formula, symmetry, system, method, remark, bulk elastic modulus [GPa], measured
CuNi2O3 (copper nickel oxide), Cmcm, -, MACE-MPA-0 (machine-learned potential), doubtful: it relaxed to a cell whose proportions differ from the given one's by over 8%, 197, -
S3Se5Sn4, Cm, -, SevenNet-l3i5+D3(BJ) (machine-learned potential), -, 30, -
PtMnSb, I-4m2, -, MACE-MPA-0 (machine-learned potential), not the ground state; doubtful, 112, -
WMn, Pm-3m, -, DFT-PBEsol, not the ground state, 289, -
Li4CoZnIn2 intermetallic, R3m, -, MACE-MPA-0 (machine-learned potential), -, 46, -
cubic cadmium(II) selenide, F-43m, -, PW91, -, 48, CdSe (P63mc): bulk modulus = 55 GPa
AlAsGaSb, P3m1, -, DFT-r2SCAN, -, 64, -
In2GaYN4 (indium gallium yttrium nitride), P3m1, -, PET-MAD-S 1.6 (machine-learned potential), -, 137, -
AsI2Sr2Tl, P-6m2, -, PET-MAD-S 1.6 (machine-learned potential), -, 25, -
Ge2HfSi2Ti3, Pmm2, -, PET-OMAD-S (machine-learned potential), -, 126, -
ScTaP2 (scandium tantalum phosphide), P63/mmc, -, PET-MAD-S 1.6 (machine-learned potential), -, 136, -
cerium monosulfide, Fm-3m, -, DFT-PBE, -, 86, bulk modulus = 82 GPa
IrCo3Si4 (iridium cobalt silicide), R3, -, PET-OMat-S (machine-learned potential), -, 220, -
ScInN2 (scandium indium nitride), P3m1, at 5 GPa, DFT-PBEsol, doubtful, 154, -
Sc2AlN3 (scandium aluminum nitride), R3, -, DFT-PBE, -, 143, -
6H-carborundum, -, started as P63mc, DFT-PBEsol, -, 223, "bulk modulus = 222 GPa (6H, ceramic, representative of fully dense polycrystal)"